crystal & space group & case & theory & calculated electronic band gap [eV] & measured \\
\hline
defect chalcopyrite cadmium gallium telluride & - & - & DFT (r2SCAN) & 1.48 & - \\
YScO3 (yttrium scandate) & P6_3/mmc & biaxially strained by +2.4% in the (10-10) plane & revPBE & 3.26 & YScO3 (phase not stated): band gap = 5.8 eV (film, co-sputtered on Ge) \\
W3MoS8 & P-6m2 & on the lattice of W3MoSe8 & rev-vdW-DF2 & 0.36 & Mo0.25W0.75S2 (alloy, P63/mmc): band gap = 2.27 eV (1 layer, 300 K, scanning tunnelling spectroscopy) \\
ordered Mg0.5Cd0.5Te & P3m1 & - & DFT (LDA) & 1.16 & - \\
ordered WReS1.5Te2.5 & Pm & - & DFT-PBE & 0.00 & - \\
Si (silicon) & - & - & TPSS & 0.71 & band gap = 1.12 eV (diamond cubic, 300 K, absorptance spectroscopy with Tauc analysis) \\
Ti2WSi2Ge4 & C2 & - & DFT (LDA) & 0.00 & - \\
HfZrCl8 & P2 & - & PBE+D3(BJ) & 3.61 & - \\
wurtzite aluminum antimonide & - & biaxially strained by +0.75% in the (0001) plane & AM05 & 0.94 & unstrained AlSb (sphalerite, F-43m): band gap = 1.6 eV (298 K) \\
Ba2TiSnO6 & Amm2 & uniaxial strain ε = +1.6% along [100] & optB88-vdW & 1.56 & - \\
MoTa2VO8 & Cm & biaxially strained by -0.5% in the (001) plane & DFT (r2SCAN) & 0.15 & - \\
CdHgTe2 & P3m1 & +2% biaxial strain in the (0001) plane, other dimensions held & DFT-PBE & 0.00 & - \\
zinc blende boron arsenide & - & - & HSE06+D3(BJ) & 1.87 & band gap = 1.82 eV (cubic (zinc blende), single crystal, 300 K, UV-visible absorption) \\
HgAlGaS4 & P2 & under +4.5% shear between [010] and [100] & DFT-PBE & 1.93 & - \\
ordered In0.5Sc0.5N & P3m1 & same cell size and shape as YScN2 & DFT-PBEsol & 1.05 & - \\
cubic rubidium cadmium fluoride & - & - & vdW-DF & 3.34 & - \\
Ga2AlBi3 & P-3m1 & - & DFT-PBEsol & 0.00 & - \\
hexagonal-diamond germanium & - & biaxially strained by +1.2% in the (0001) plane & hybrid DFT (HSE06) & 0.18 & - \\
NaYF4 (sodium yttrium fluoride) & R-3m & P = 7.5 GPa & PBE0@PBE & 10.37 & - \\
Mo5B6 & Cmmm & - & DFT-PBEsol & 0.00 & - \\
InTe (indium monotelluride) & P6_3/mmc & P = 2 GPa & HSE06@PBE & 0.59 & InTe (P63/mmc): band gap = 2.1 eV (film, 1 layer, scanning tunnelling spectroscopy) \\
Ca2Sn (dicalcium stannide) & P6_3/mmc & - & DFT-PBE & 0.00 & Ca2Sn (Pnma): band gap = 0.9 eV (298 K) \\
CaZn2NSb & Pmmm & P = 1.5 GPa & DFT-PBE & 0.00 & - \\
wurtzite aluminum arsenide & P6_3mc & - & GLLB-SC & 2.94 & AlAs (phase not stated): band gap = 2.2 eV (at 0 or 4 K) \\